PBEsol predicts that NbV3Se8 (C2/m) has an average of the 3 shortest interatomic distances from the Se site of 2.489 angstrom.

PBEsol predicts that an atomically thin sheet of Pt$_{3}$Se$_{4}$Te$_{2}$ (both in-plane lattice constants changed by +2%) has a N(E) within ~0.2 eV of E$_{F}$ of 0.293 states/eV per atom, an E$_{strain}$ of 8.711 meV atom⁻¹ and a mean in-plane stress (σ$_{xx}$ + σ$_{yy}$)/2 (negative in compression) of 5.009 N/m.

SevenNet-0 (machine-learned potential) predicts that monoclinic C$_{2}$Ge$_{2}$Si$_{3}$Sn (No. 6) (biaxial ε$_{∥}$ = +0.8%, (010) plane) has an E$_{strain}$ of 1.124 meV atom⁻¹ and an average of the two in-plane principal stresses (tension taken as positive) of 1.349 GPa.

CHGNet 0.3.0+D3(BJ) (machine-learned potential) predicts that Ruddlesden-Popper dibarium stannate (-3.6% biaxial strain in (001), no Poisson relaxation) has an E$_{strain}$ of 34.71 meV atom⁻¹ and an average of the two in-plane principal stresses (tension taken as positive) of -10.61 GPa.

PBEsol predicts that orthorhombic Bi$_{2}$NPPb$_{4}$ (No. 38) has a mean atomic volume of 26.7 Å3/atom.

PBE gives tetragonal Ba$_{2}$O$_{6}$SnTi (No. 123) a lattice parameter a of 4.119 angstrom, a cell length c of 8.197 angstrom, a density ρ of 6.414 g/cm³ and an average nearest-neighbour interatomic distance of 2.192 angstrom.

LDA gives tetragonal BaMg$_{2}$Pb (No. 123) a N(E) within ~0.2 eV of E$_{F}$ of 0.673 states/eV per atom and a ⟨v$_{F}$⟩ of 4.956 10⁵ m/s.

PBE+U predicts that hexagonal CoO$_{9}$P$_{3}$Rb (No. 188) has a magnetic moment per atom of 0.00 Bohr magnetons per atom.

vdW-DF predicts that SrZrPd2As2 (R3m) (remark: doubtful: it includes the strain energy of another functional's geometry) has a ΔH$_{f}$ of -0.78 eV atom⁻¹.

PBEsol predicts that Si7C (P-43m) (+5.4% shear strain between [110] and [001]) has an average nearest-neighbour interatomic distance of 2.111 angstrom, a shortest C–neighbor distance in the first coordination shell of 1.979 angstrom and a maximum distance from C to its first-shell neighbors of 2.025 angstrom.

PET-MAD-S 1.6+D3(BJ) (machine-learned potential) predicts that tetragonal ZnSe (zinc monoselenide) (No. 129) (biaxial ε$_{∥}$ = +1.5%, (001) plane) has a mean atomic volume of 22.2 Å3/atom. In experiments on unstrained ZnSe (F-43m), the volume is 22.55 Å³/atom (diffraction).

PET-OMat-S (machine-learned potential) gives orthorhombic FeMnNi$_{5}$Pd (No. 38) a bulk modulus B of 172 GPa.

r2SCAN predicts that Ti2SnO6 (C2) has a mean atomic volume of 17.7 Å3/atom.

EAM (force field) predicts that orthorhombic CoFe$_{4}$ (No. 69) (biaxial ε$_{∥}$ = +2%, (001) plane) has an E$_{strain}$ of 9.195 meV atom⁻¹ and an average of the two in-plane principal stresses (tension taken as positive) of 6.065 GPa.

PBE predicts that monoclinic NbO$_{12}$Ti$_{5}$ (No. 12) (remark: doubtful: the average over energy may be far from the value at the Fermi level itself, and can even change the other way) has a N(E) within ~0.4 eV of E$_{F}$ of 0.276 states/eV per atom.

optB88-vdW gives 3R-WS2 (R3m) a lowest zone-centre optic mode frequency (negative when imaginary) of 286.0 cm^-1.